| formula | space group | theory | f ion's valence in the Hubbard-I limit | energy to bring an electron from the filled bands into the f shell, in the Hubbard-I limit [eV] |
|---|---|---|---|---|
| SmRb$_{3}$Sb$_{2}$ | Ibam | the Hubbard-I limit (on PBEsol, with multiplets scaled to measurement) | 3 | 1.3 |